Computed values

When unstrained GeO2 (P42/mnm) is measured, the electronic permittivity is 4.4 (along c). When unstrained GeO2 (tetragonal, rutile, P42/mnm) is measured, the refractive index is 2.05. Calculations on tetragonal GeO$_{2}$ (under +2.25% shear between [100] and [001]) with DFT (PBEsol) yield a lowest optical phonon frequency at Γ (imaginary shown as negative) of 150.2 cm^-1, a direction-averaged optical dielectric constant of 4.401 and a mean long-wavelength refractive index of 2.098.
With DFT-LDA, we obtain for Pd$_{2}$Ge (space group Pnma, #62) a density of states within about 0.4 eV of the Fermi energy of 0.245 states/eV per atom.
Calculations on hexagonal InGaO$_{3}$ with r2SCAN meta-GGA yield a total (electronic + ionic) dielectric constant of 11.8.
With DFT (PBEsol), we obtain for CuNi (space group P$\bar{3}$m1, #164) a net magnetic moment μ of 0.20 Bohr magnetons per atom.
With DFT (PBEsol), we obtain for Fe$_{4}$Ba$_{2}$S$_{3}$Se$_{3}$ (space group Amm2, #38) (under +3% shear between [010] and [001]) (remark: doubtful) a density of states within about 0.4 eV of the Fermi energy of 0.681 states/eV per atom, an E(ε) − E(0) of 1.178 meV/atom and a σ$_{shear}$ of 0.609 GPa.
Calculations on BeNaAs (space group P6$_{3}$/mmc, #194) (starting from the P63/mmc structure) with DFT (PBE) yield an enthalpy of formation of -0.39 eV atom⁻¹.
Calculations on Co3NiSi8 (space group C2/m) (-0.5% biaxial strain in the (001) plane) with SevenNet-0 (machine-learned potential) yield a cell volume per atom of 13.0 Å³/atom.
Calculations on hexagonal-diamond Ge (space group P63/mmc) (+1.2% shear strain between [11-20] and [0001]) with Tersoff (force field) yield an E(ε) − E(0) of 0.545 meV/atom and a σ$_{shear}$ of 0.643 GPa.